Q: What does HSE06 give for a (11-20) thin film of Ti2InN (~9 Å thick, indexed on the ordered crystal's axes, outermost In replaced by Ga)?
A: The electronic density of states near the Fermi level (within about 0.2 eV) is 0.392 states/eV per atom.

Q: What does HISS+SOC give for a (001) thin film of TiPt4 (with a thickness of about 14 Å, orientation given in the ordered crystal's own axes)?
A: The electronic density of states near the Fermi level (within about 0.2 eV) is 0.497 states/eV per atom.

Task: estimate the HSE06 result for orthorhombic MgPd2(010) surface [Pnma] (d_slab = 8.2 Å) (remark: doubtful: it includes the strain energy of another functional's geometry).
Answer: surface energy γ 1.31 J m⁻²

Task: estimate the r2SCAN result for orthorhombic TaMo2W6 [Imm2].
Answer: ΔHf -0.06 eV/atom

Q: What does r2SCAN give for a neutral As-on-Al antisite (next to 4 As) in InAlPAs [Pmm2] (32-atom cell, from the pure elements)?
A: The energy of formation is 2.66 eV.

Q: What does PBEsol give for rhombohedral SrSnHf2O6 [R3]?
A: The calculated maximum gap around the Fermi energy is 2.816 eV and the calculated gap between the highest occupied and lowest unoccupied levels is 2.816 eV.

Task: estimate the PBEsol result for hexagonal WCo5 [P-62m].
Answer: net spin moment 0.61 μ_B/atom

Task: estimate the r2SCAN result for tetragonal ordered Mg0.5Zn0.5O(001) surface [I41/amd] (d_slab = 8.5 Å).
Answer: mean nearest-neighbour (NN) spacing 2.097 Å, height difference between the highest and lowest nuclei in the film 6.500 Å and min. internuclear distance 2.072 Å

Q: What does HISS give for molybdenum incorporated on the titanium sublattice (Mo_Ti) (3-fold site) in rhombohedral Hf4Ti4C5 [R3m] (doped with 6.25% molybdenum) (remark: doubtful: the average over energy may be far from the value at the Fermi level itself, and can even change the other way)?
A: The electronic density of states near the Fermi level (within about 0.4 eV) is 0.272 states/eV per atom.

Q: What does r2SCAN give for Ag substituting for Au (16-fold site) in Au6Cu7 [R-3m] (1 in 24)?
A: The lattice parameter a is 4.950 Å, the cell length c is 26.30 Å, the average distance from the impurity site to the 16 nearest atoms is 2.895 Å and the per-atom volume change ΔV/V0 is 0.013 %.

Task: estimate the r2SCAN result for monoclinic Ga4AlN2P3 [Cm].
Answer: cell volume per atom 16.5 Å3/atom

Task: estimate the PBEsol result for monoclinic GdMnSb2O8 [P2].
Answer: net spin moment 0.92 μ_B/atom

Task: estimate the HSE06 result for rhombohedral BaLa2Pt(11-20) surface [R-3m] (d_slab = 8.4 Å).
Answer: electronic density of states near the Fermi level (within about 0.2 eV) 1.279 states/eV per atom

Q: What does PBEsol give for the (100) surface of SrMg2Rh2 [P4/mbm] (11.6 Å film)?
A: The surface energy γ is 1.46 J m⁻².

Q: What does MACE-MPA-0 (machine-learned potential) give for phosphorus incorporated on the tellurium sublattice (P_Te) (4-fold site) in tetragonal Pt4AgTe8 [I-4m2] (site fraction 1/16)?
A: The energy of substitution is 0.33 eV.

Task: estimate the PBEsol result for the (001) surface of Pt7Ag5 [C2/m] (20.6 Å film).
Answer: E_vac − EF 5.40 eV

Q: What does r2SCAN give for brookite TiO2?
A: The cell volume per atom is 10.8 Å3/atom.
As measured, TiO2 (Pbca) has a volume of 10.72 Å³/atom (diffraction).

Q: What does r2SCAN give for rhombohedral CsBiSTe [R3m]?
A: The bulk modulus B is 32 GPa.

Task: estimate the r²SCAN+rVV10 result for rhenium incorporated on the molybdenum sublattice (Re_Mo) in rhombohedral Ta3W3Mo [R3m] (site fraction 1/4).
Answer: electronic density of states near the Fermi level (within about 0.4 eV) 0.551 states/eV per atom

Q: What does r2SCAN give for orthorhombic Co5CuAl6(010) surface [Cmmm] (d_slab = 6.1 Å)?
A: The net spin moment is 0.23 μ_B/atom.

Task: estimate the r2SCAN result for trigonal Ba2H3I(11-20) surface [P-3m1] (d_slab = 11.1 Å).
Answer: surface energy γ 0.41 J m⁻²

Q: What does r2SCAN give for a neutral Mo-on-Hf antisite in HfMoO4 [I41/amd] (24-atom cell, from the pure elements) (remark: doubtful)?
A: The energy of formation is 5.17 eV.

Task: estimate the PBEsol result for tetragonal Zr4WZn3 [P4/mmm].
Answer: cell volume per atom 18.1 Å3/atom

Task: estimate the PBEsol result for cubic BaSiF6(110) surface [Fm-3m] (d_slab = 15.1 Å).
Answer: ionization potential (IP) 7.37 eV